First-principles data

| Compound | Space group | System | Functional | Remark | Highest Γ-point phonon frequency [1/cm] | experiment |
|---|---|---|---|---|---|---|
| Pt2AuIn | P4/mmm | - | DFT-r2SCAN | without LO-TO splitting | 168 | - |
| PtAsS | Pmn2_1, No. 31 | - | DFT-PBEsol | without LO-TO splitting | 322 | - |
| CoTe5 | P2/m, No. 10 | - | DFT (LDA) | without LO-TO splitting | 238 | - |
| Hf3SnO8 | P-43m, No. 215 | - | DFT-PBEsol | without LO-TO splitting | 709 | - |
| BaMgZrSe4 | P4/nbm | +2.4% biaxial strain in the (001) plane | DFT-PBEsol | without LO-TO splitting | 333 | - |
| HgSe | R3m, No. 160 | at the lattice parameters of CdSe | DFT-r2SCAN | without LO-TO splitting | 182 | unstrained HgSe (F-43m): highest zone-centre phonon = 132 cm⁻¹ (far-infrared reflectivity) |
| La6LuScO2 | Fm-3m, No. 225 | +1% (001) biaxial strain, out-of-plane dimension fixed | MACE-MPA-0 (machine-learned potential) | without LO-TO splitting | 271 | - |
| BaTiIrGa | F-43m, No. 216 | - | DFT-PBEsol | without LO-TO splitting | 178 | - |
| Ti2Sn | I4/mmm | +2.4% shear strain between [001] and [100] | DFT-HSE06 | without LO-TO splitting | 284 | - |
| NaSrAt3 | P6_3/mmc, No. 194 | pressure: 3 GPa | GAM | without LO-TO splitting | 182 | - |
| Rb2ZnGeS4 | I-42m, No. 121 | at the lattice parameters of Rb2ZnGeSe4 | DFT-PBEsol | without LO-TO splitting | 369 | - |
| InAl4N5 | Imm2 | - | PET-OMAD-S (machine-learned potential) | without LO-TO splitting | 762 | - |
| TaB | Cmcm, No. 63 | +1.5% shear, axes [100] and [010] | DFT-r2SCAN | without LO-TO splitting | 606 | - |
| Y3ZnIn2Al3 | P-62m, No. 189 | - | DFT-PBEsol | without LO-TO splitting | 263 | - |
| SrPdAl3 | I4mm, No. 107 | +2.25% shear, axes [001] and [110] | DFT-HSE06 | without LO-TO splitting | 291 | - |
| CaLiYIn | F-43m | on the lattice of CaLiScIn | DFT-HSE06 | without LO-TO splitting | 292 | - |
| NbTa3CN3 | P3m1 | - | DFT-PBEsol | without LO-TO splitting | 686 | - |
| MgCuP | F-43m | - | DFT-PBEsol | without LO-TO splitting | 336 | - |
| Ra2LaMoO6 | Fm-3m, No. 225 | - | DFT-PBEsol | without LO-TO splitting | 752 | - |
| YbHgSn | P6_3mc, No. 186 | - | MACE-MPA-0 (machine-learned potential) | without LO-TO splitting | 133 | - |
| In5Al3P8 | Cm, No. 8 | at the lattice parameters of In5Al3As8 | DFT-HSE06 | without LO-TO splitting | 383 | - |
| Ti2RuZn | P4/mmm, No. 123 | [001] axis strained by +2%, remaining dimensions unchanged | DFT-HSE06 | without LO-TO splitting | 307 | - |
| Sn2TiTe6 | C2/m, No. 12 | - | rev-vdW-DF2 | without LO-TO splitting | 214 | - |
| Rb2CdF2Cl2 | I4/mmm, No. 139 | - | DFT-PBEsol | without LO-TO splitting | 311 | - |